First-principles data

formula	symmetry	case	expt.	method	remark	computed energy band gap [eV]
trigonal InSc$_{2}$N$_{3}$	P$\bar{3}$m1, trigonal	(10$\bar{1}$0) surface, 14.0 Å film	-	rev-vdW-DF2	-	0.21
In2AlSb3	P3m1	(11-20) surface, 4.5 Å film	-	DFT (PBE)	-	1.26
orthorhombic Zn$_{2}$HgS$_{2}$Se	Imm2, orthorhombic	(100) surface, 3.9 Å film	-	HSE06@PBE	-	3.03
rhombohedral ordered InP$_{0.5}$Sb$_{0.5}$	R3m, rhombohedral	(11$\bar{2}$0) surface, 6.7 Å film	-	revPBE+D3(BJ)	-	0.50
wurtzite SiGe	P63mc	-	Si0.5Ge0.5 (alloy, amorphous): optical gap = 1.43 eV (film, hydrogenated a-Si,Ge:H, about 50 at.% Ge, magnetron sputtered, Tauc plot)	DFT (r2SCAN)	-	0.66
monoclinic W$_{2}$Ti	C2/m, monoclinic	(100) surface, 11.8 Å film	-	DFT (r2SCAN)	-	0.00
Ga$_{5}$W$_{2}$	-	(100) film, about 14 Å thick, with Al for the outermost Ga	-	r²SCAN+rVV10	-	0.00
cubic ordered Si$_{0.875}$Ge$_{0.125}$	P$\bar{4}$3m, cubic	-	-	GFN1-xTB (tight binding)	-	0.23
orthorhombic Al$_{3}$NPAs	Imm2, orthorhombic	(010) surface, 3.7 Å film	-	DFT (r2SCAN)	-	1.62
monoclinic BiSb$_{5}$Se$_{2}$Te$_{7}$	Cm, monoclinic	-	-	HSE06@PBE	-	0.36
trigonal Be$_{2}$MgAs$_{2}$	P$\bar{3}$m1, trigonal	(11$\bar{2}$0) surface, 11.3 Å film	-	LAK	-	1.17
monoclinic ordered Sn$_{0.5}$Si$_{0.5}$O$_{2}$	P2$_{1}$/c, monoclinic	(010) surface, 4.6 Å film	-	HSE06@PBE	-	3.74
hexagonal K$_{3}$P	P6$_{3}$/mmc, hexagonal	(0001) surface, 5.1 Å film	-	PBE+D3	-	0.25
cubic GaCs$_{3}$Cl$_{6}$	Fm$\bar{3}$m, cubic	-	-	hybrid DFT (HSE06)	-	5.28
cubic diamond (C)	-	(111) surface, 10.3 Å film, hydrogen-capped	bulk C (diamond, Fd-3m): band gap = 5.5 eV (bulk)	DFT (PBEsol)	doubtful	4.41
orthorhombic AlGa$_{2}$Sb$_{3}$	Imm2, orthorhombic	-	-	HSE06@PBE	-	1.14
monoclinic Al$_{4}$Mg$_{3}$	C2/m, monoclinic	-	-	DFT (r2SCAN)	-	0.00
trigonal SnSi$_{5}$	P3m1, trigonal	(11$\bar{2}$0) surface, 7.9 Å film, hydrogen-capped	-	hybrid DFT (HSE06)	-	1.82
monoclinic In$_{3}$YO$_{6}$	Pc, monoclinic	-	-	PBE0	-	4.08
monoclinic ZrO$_{2}$	P2$_{1}$/c, monoclinic	(001) surface, 10.4 Å film	bulk ZrO2 (P21/c): band gap = 5.5 eV	HSE06@PBE	-	5.44
Ge2Sb2Te5	Cm	(010) surface, 6.1 Å film	bulk Ge2Sb2Te5 (amorphous): optical gap = 0.7 eV (Tauc gap, r = 2, approximate, Tauc plot)	hybrid DFT (HSE06)	-	0.98
MgTe	-	(110) film, about 12 Å thick, with Se for the outermost Te	-	PW91	-	0.57
WGeSi	-	(100) film, about 8 Å thick, with Pd for the outermost Ge	-	DFT (PBE)	-	0.00
anatase-type SnO$_{2}$	I4$_{1}$/amd, tetragonal	-	SnO2 (phase not stated): band gap = 3.6 eV (macroscopic bulk)	HSE06@PBE	-	3.25
rhombohedral GaIn$_{2}$AlO$_{6}$	R3, rhombohedral	-	-	DFT (PBE)	-	2.22
rock salt YbS	Fm$\bar{3}$m, cubic	(001) surface, 17.0 Å film	bulk YbS (Fm-3m): optical gap = 0.98 eV (optical spectroscopy)	HSEsol	4f levels left out	2.72
CaC$_{2}$-II	C2/c, monoclinic	(010) surface, 6.1 Å film	-	DFT (r2SCAN)	-	2.21
D022 Al$_{3}$Ti	-	(100) surface, 7.6 Å film	bulk Al3Ti (phase not stated): band gap = 0 eV (metallic, no gap)	RPBE	-	0.00
CsAgCl2	P4/mmm	-	CsAgCl2 (Cmcm): band gap = 4.17 eV (powder, UV-vis absorption)	PBEsol0	-	3.57
cubic Ru$_{2}$P	Fm$\bar{3}$m, cubic	(111) surface, 12.7 Å film	-	DFT-LDA	-	0.00
rhombohedral ordered CdS$_{0.5}$Se$_{0.5}$	R3m, rhombohedral	(11$\bar{2}$0) surface, 8.4 Å film	-	HSE06@PBE	-	2.37
NaPF6	Fm-3m	(001) surface, 11.7 Å film	-	PBE+D3(BJ)	-	7.12